DFT results

[diffusion Monte Carlo] cubic SrCl2, lattice parameters and atomic positions from r2SCAN+rVV10: atomisation energy per atom = 4.37 eV/atom [experimental value: cohesive energy 4.23 eV per atom (heats of formation)]
[OFR2] Co2Si (Pnma): mean atomic volume = 10.3 A^3/atom [experimental value: volume 10.89 Å³/atom (diffraction)]
[r²SCAN+D4] berthierite (FeSb2S4) (Pnma) (remark: in its own antiferromagnetic order): magnetic moment per atom = 0.00 μ_B/atom
[revPBE+D3] filled skutterudite LaFe4Sb12: elastic constant C33 = 228 GPa, elastic constant C44 = 50.2 GPa, elastic constant C66 = 50.2 GPa
[PBE] K6Yb3P5S20 (C2/c, No. 15): E_form = -0.98 eV/atom
[HSEsol] delta-NbN: K_0 = 364 GPa [experimental value: bulk modulus 348 GPa]
[PBEsol] rock-salt RbBr: lattice parameter a = 6.845 Å [experimental value: a = 6.86 Å]
[HSE06] KV2O4(IO3)3 (Ima2): theoretical minimum direct energy gap = 2.94 eV
[BEEF-vdW] MoF5 (C2/m, No. 12): mean atomic volume = 15.9 A^3/atom [experimental value: volume 14.65 Å³/atom (diffraction)]
[vdW-DF2] rock-salt BaS: lattice parameter a = 6.539 Å [experimental value: a = 6.39 Å (rock salt)]
[r2SCAN] SbO2 (Pna21): lattice parameter a = 5.458 Å, length of lattice vector b = 4.839 Å, c = 11.852 Å [experimental value: a = 5.434, b = 4.809, c = 11.779 Å (single crystal, single-crystal X-ray diffraction, on the paper's own axes)]
[revPBE+D3] BaSrTi2O6 (Fm-3m, No. 225): lattice parameter a = 7.908 Å
[r²SCAN+U] inverse spinel NiFe2O4 (Imma, No. 74): modulus of elasticity in shear (isotropic) = 75.7 GPa, polycrystalline Young's modulus E = 201 GPa, ν_iso = 0.330 [experimental value: NiFe2O4 (Fd-3m): shear modulus 73.4 GPa (polycrystal, 298 K), Young's modulus 180 GPa, Poisson's ratio 0.327 (polycrystal, 298 K)]
[PBE] YCl3 (C2/m, No. 12): mean atomic volume = 36.1 A^3/atom [experimental value: volume 31.05 Å³/atom (diffraction)]
[vdW-DF3-opt2] tetragonal CsAuBr3 perovskite (I4/mmm): lattice parameter a = 7.679 Å, c = 11.269 Å [experimental value: a = 7.787 Å (tetragonal distorted perovskite, single crystal, 298 K, single-crystal X-ray diffraction)]
[B3LYP] ThCr2Si2-type LaPd2As2: mean atomic volume = 20.6 A^3/atom
[optB88-vdW] RbOs2O6 (Fd-3m, No. 227): E_form = -1.44 eV/atom
[r2SCAN] CeB6 (Pm-3m, No. 221): E_form = -0.59 eV/atom [experimental value: formation enthalpy -81 kcal/mol (298 K)]
[r²SCAN+D4] cubic double perovskite Ba2MgWO6 (remark: the highest polar mode's): zone-center TO phonon frequency = 597 1/cm
[r²SCAN+rVV10] K2SO4 (Pnma, No. 62) (remark: the highest polar mode's): zone-center TO phonon frequency = 1169 1/cm
[revPBE] CeSi (Pnma, No. 62): spin moment per Ce atom = 0.73 Bohr magnetons
[PBEsol] CsInTe2 (C2/c, No. 15): E_form = -0.71 eV/atom
[revPBE] full-Heusler Mn2VGa: E_form = -0.21 eV/atom
[revTPSS] ZrPt (Cmcm): E_form = -1.04 eV/atom [experimental value: formation enthalpy -190 kJ/mol]
[r²SCAN+D4] BaEr2ZnO5 (Pnma): static dielectric constant κ = 18.0 [experimental value: static permittivity 16.3 (ceramic, at 9.9 GHz)]
[r²SCAN0] Pd2ZrGa (Fm-3m): lattice parameter a = 6.385 Å [experimental value: a = 6.375 Å (polycrystal, powder XRD)]
[PET-OMat, harmonic, on a structure that the potential relaxed and DFT didn't] B1 CaO (remark: without LO-TO splitting): top zone-centre optical mode = 256 1/cm [experimental value: highest zone-centre phonon 295 cm⁻¹ (infrared dielectric response)]
[OFR2] ZrMo2 Laves phase: lattice parameter a = 7.558 Å [experimental value: a = 7.53 Å (MgCu2 type, 68 wt% Mo alloy annealed at 1350 C for 150 h)]
[LAK] orthorhombic K3SbS4: mean atomic volume = 29.3 A^3/atom [experimental value: volume 29.12 Å³/atom (diffraction)]
[LDA] tetragonal KN3: high-frequency dielectric constant = 2.77 [experimental value: electronic permittivity 2.3]
[r2SCAN] RbSb (P212121): mean atomic volume = 43.7 A^3/atom [experimental value: volume 42.17 Å³/atom (diffraction)]
[r²SCAN+rVV10] Tl2SnS3 (C2/m): mean atomic volume = 27.1 A^3/atom [experimental value: volume 27.15 Å³/atom (diffraction)]